crystal	space group	case	functional	remark	highest optical phonon frequency at Γ [cm^-1]	observed
tetragonal ordered InAs0.5Sb0.5	P-4m2	at 3 GPa	SevenNet-l3i5 (machine-learned potential)	without LO-TO splitting	197	-
rock-salt TiC	Fm-3m	-	r2SCAN meta-GGA	without LO-TO splitting	516	-
trigonal BaCd2P2	P-3m1	-	PET-OMAD-S (machine-learned potential)	without LO-TO splitting	254	highest zone-centre phonon 262 cm⁻¹ (powder, Raman)
PbSc2ZrO6	P4/mmm	-	SevenNet-0+D3(BJ) (machine-learned potential)	without LO-TO splitting	852	-
trigonal ZrWSi	P3m1	-	GGA-PBE	without LO-TO splitting	416	-
rhombohedral Fe2CoMn	R-3m	-	PET-OMat-S (machine-learned potential)	without LO-TO splitting	270	-
anatase-type ZrO2	-	-	GGA-PBEsol	without LO-TO splitting	618	ZrO2 (monoclinic, P21/c): highest zone-centre phonon 753 cm⁻¹ (powder, Raman spectroscopy)
monoclinic NbPtTe4	P2/m	-	PBE+D3(BJ)	without LO-TO splitting	213	-